Pd2Ni3 in R-3m, (10-11) surface, 9.0 Å film | vdW-DF2 | workfunction 5.3 eV
Mg2Cd2SeTe3 in Pm | DFT (r2SCAN) | electron effective mass m* 0.16 m_e
Pd₂CuAl₃ in P3̄m1, (112̄0) surface plane, 6.4 Å thin film | DFT (PBEsol) | mean density of states in a window of roughly ±0.2 eV centred on E_F 0.390 states/eV per atom
ordered Cs₀.₇₅K₀.₂₅Cl in Cmmm, neutral Cs-site vacancy (site 1 of 2), 32 atoms per supercell, pure elements as reference | PET-OMat-S (machine-learned potential) | energy of formation 2.9 eV
wolframite-type InNbO₄ | r2SCAN+rVV10 | calculated largest E_g near the Fermi energy 3.815 eV | calculated gap between the highest occupied and lowest unoccupied levels 3.815 eV
tetragonal spinel GeCu₂O₄ | hybrid DFT (HSE06) (remark: not the ground state) | calculated largest E_g near the Fermi energy 2.965 eV | calculated gap between the highest occupied and lowest unoccupied levels 2.965 eV | largest atomic spin magnetic moment 0.761 μB [lab value: ordered moment 0.89 μB (for Cu, 2 K, neutron powder diffraction)]
Ca₂PN₃ in Cmce, (001) surface plane, 16.8 Å thin film | HISS | calculated direct band gap 3.966 eV
LaNbPO in P4/nmm, (100) surface plane, 6.0 Å thin film | DFT (PBEsol) | calculated VBM–CBM gap 0.0 eV
AgMnO₄ in P2₁/c | HSE12s | calculated direct band gap 1.503 eV
Ti₃AlC₂ in P6₃/mmc, Ge on the C site, site fraction 1/16 | optB88-vdW | mean density of states in a window of roughly ±0.4 eV centred on E_F 0.357 states/eV per atom
In6TeO12 in R-3, S substituting for O (2-fold site), 8.33% S | TASK | strong-absorption onset (α = 10 μm⁻¹) 3.820 eV | R(589 nm) 12.04 % | index of refraction at 589 nm 2.062 | imaginary refractive index (589 nm) 0.002 | index of refraction at 193 nm 2.175 | imaginary refractive index (193 nm) 0.560
TaMnNi₁₄ in P4/mmm | vdW-DF2 | mean density of states in a window of roughly ±0.4 eV centred on E_F 1.339 states/eV per atom | spin polarisation near the Fermi level -29.68 % | largest atomic spin magnetic moment 3.150 μB
CoTeBr in Cm | r2SCAN+rVV10 | unit-cell parameter a 6.221 Å | b 3.593 Å | lattice parameter c 6.591 Å
Cs₂SnZn₂Te₄ in P1̄, neutral native Sn interstitial, 27-atom host supercell | hybrid DFT (HSE06) | calculated largest E_g near the Fermi energy 0.683 eV | calculated gap between the highest occupied and lowest unoccupied levels 0.683 eV
In₄GaAlN₆ in P3, neutral N-site vacancy (next to 1 Al and 3 In), 36 atoms per supercell, pure elements as reference | DFT (PBEsol) | energy of formation 1.9 eV
Rh₂Sn in Pnma | DFT-LDA (remark: doubtful: it includes the strain energy of another functional's geometry) | formation energy from the elements -0.4 eV/atom
NbNi₂Al in P4/mmm, (110) surface plane, 17.6 Å thin film | MVS | mean density of states in a window of roughly ±0.2 eV centred on E_F 0.649 states/eV per atom
SnSiTe₃ in C2/m | DFT (r2SCAN) | average volume per atom 35 A^3/atom
In₆N₄PAs in P3m1, C on the N site (site 3 of 4), site fraction 1/12 | LAK (remark: doubtful: it includes the strain energy of another functional's geometry) | substitution energy 2.2 eV
SrCrF5 in C2/c, neutral F vacancy (site 1 of 3), 28-atom cell | hybrid DFT (HSE06) | calculated gap between the highest occupied and lowest unoccupied levels 1.359 eV | total spin moment m_s of the cell 13 μB | largest atomic spin magnetic moment 2.797 μB
W₄AlIn₃O₁₆ in P1̄ | DFT (r2SCAN) | mean density of states in a window of roughly ±0.4 eV centred on E_F 0.403 states/eV per atom | ΔE_mix vs. I41/a WAlO₄ and I41/a WInO₄ 29.19 meV per atom
Ca₅AuZn₄ in P4/mmm, neutral Ca-site vacancy (site 2 of 3), 40 atoms per supercell, pure elements as reference | hybrid DFT (HSE06) (remark: doubtful: it includes the strain energy of another functional's geometry) | energy of formation 1.4 eV
Ba₆TiO₈ in Fm3̄m | DFT (r2SCAN) (remark: doubtful: two programs disagree under PBEsol) | electron effective mass m* 0.65 m_e
In3GaAl3P7 in Cm, neutral P vacancy (site 3 of 7), 42-atom cell | DFT (r2SCAN) | largest atomic spin magnetic moment 0.106 μB